DFT results

Co2AlSi2 (P-3m1), Zn on the Co site, 1 out of 12
functional: AM05
remark: doubtful: it includes the strain energy of another functional's geometry
substitution energy E_sub: 2.16 eV

Ba5Mg4Ga, thin film exposing the (110) face, ≈9-Å-thick layer, film plane {110} in the underlying cubic frame, outermost Ga exchanged for Ge
functional: HSEsol
E_vac − EF: 2.55 eV

Rb2MgHF3 (Immm)
functional: r2SCAN+rVV10
volume: 15.9 A^3/atom

InAl4As2Sb3 (Cm), (010) surface, 6.4 Å film
functional: HSE12
calculated bandgap energy: 0.96 eV

MgLa2Cu4Si3 (P-4m2), In on the Mg site, 1 out of 4
functional: DFT-r2SCAN
a: 4.191 Å
lattice constant c: 10.18 Å
mean dopant–neighbour distance over the 4 closest atoms: 2.547 Å
volume change per atom: 0.455 %

Na5HCl4 (R-3m)
functional: DFT-HSE06
calculated smallest valence-to-conduction band gap at the same k-point: 5.405 eV

KAgSe (P4/nmm)
functional: DFT-PBEsol
volume: 25.1 A^3/atom
experiment: volume 25.84 Å³/atom (diffraction)

In2S3 (R-3c)
functional: HISS
calculated widest DOS gap near the Fermi level EF: 2.174 eV
calculated occupied-unoccupied gap: 2.174 eV
experiment: In2S3 (β, I41/amd): band gap 2.0 eV (direct)